Computed values

formula	space group	expt.	method	result
orthorhombic LiGaO<sub>2</sub> (lithium gallium oxide)	No. 33	band gap 5.6 eV (powder, optical band gap), density 4.19 g/cm³ (orthorhombic, class 2mm)	r²SCANh	computed minimum direct band gap 4.90 eV; ρ<sub>calc</sub> 4.24 g/cc; E<sub>hull</sub> (compound itself excluded from the hull) -87 meV per atom
monoclinic FeAlO<sub>3</sub>	No. 12	-	r²SCAN+U	computed minimum direct band gap 2.80 eV
rhombohedral ordered Na<sub>0.75</sub>Li<sub>0.25</sub>FeO<sub>3</sub>	No. 146	-	hybrid DFT (HSE06)	computed minimum direct band gap 2.71 eV
vacancy-ordered double perovskite Cs2SnCl6	Fm-3m	band gap 3.9 eV (vacancy-ordered double perovskite)	hybrid DFT (HSE06)	computed minimum direct band gap 4.03 eV
triclinic Na<sub>2</sub>GaBO<sub>4</sub>	No. 2	-	DFT (r2SCAN)	computed minimum direct band gap 4.09 eV
KNaMn4As2Te2	Amm2	-	hybrid DFT (HSE06)	computed minimum direct band gap 1.57 eV
hexagonal tungsten disilicide	-	-	DFT (r2SCAN)	computed minimum direct band gap 0.82 eV
triclinic Ni<sub>2</sub>In<sub>2</sub>O<sub>5</sub>	No. 1	-	r²SCAN+U	computed minimum direct band gap 1.73 eV